Compound & Symmetry & System & Theory & Remark & Result & experiment \\
\hline
monoclinic Ni₂PdZrSi₄ & Pm, no. 6 & - & PET-OMat-S (machine-learned potential) & - & bulk modulus B_0 137 GPa & - \\
tetragonal ordered Hf₀.₇₅Zr₀.₂₅O₂ & P4̄m2, no. 115 & - & r²SCAN+rVV10 & - & enthalpy of formation -3.9 eV per atom & - \\
tetragonal Ge₅C & I4̄m2, no. 119 & - & GGA-PBE & - & cell volume per atom 20 Å³ per atom & - \\
monoclinic lithium metazirconate & C2/c, no. 15 & +1% (001) biaxial strain, out-of-plane dimension fixed & RPBE & - & calculated band-gap energy 3.9 eV & unstrained Li2ZrO3 (C2/c): smallest direct gap = 5.5 eV (powder, UV-vis diffuse reflectance) \\
monoclinic Ni₂PtCoSi₄ & Pm, no. 6 & - & SevenNet-l3i5 (machine-learned potential) & without LO-TO splitting & highest-frequency Γ mode without LO–TO splitting 383 1/cm & - \\
tetragonal RuHfSr₂O₆ & I4/m, no. 87 & - & r²SCAN & - & enthalpy of formation -2.9 eV per atom & - \\
trigonal ordered W₀.₅Mo₀.₅SSe & P3m1, no. 156 & under biaxial strain of -3.6% in the (0001) plane & PBE+D3(BJ) & doubtful: the gap is so narrow that the bands may be inverted & hole effective mass m_h* harmonically averaged over directions 0.858 m0 & - \\
orthorhombic ordered In₀.₅Ga₀.₅Te & I222, no. 23 & under biaxial strain of +1% in the (010) plane & GGA-PBEsol & - & cell volume per atom 29 Å³ per atom & - \\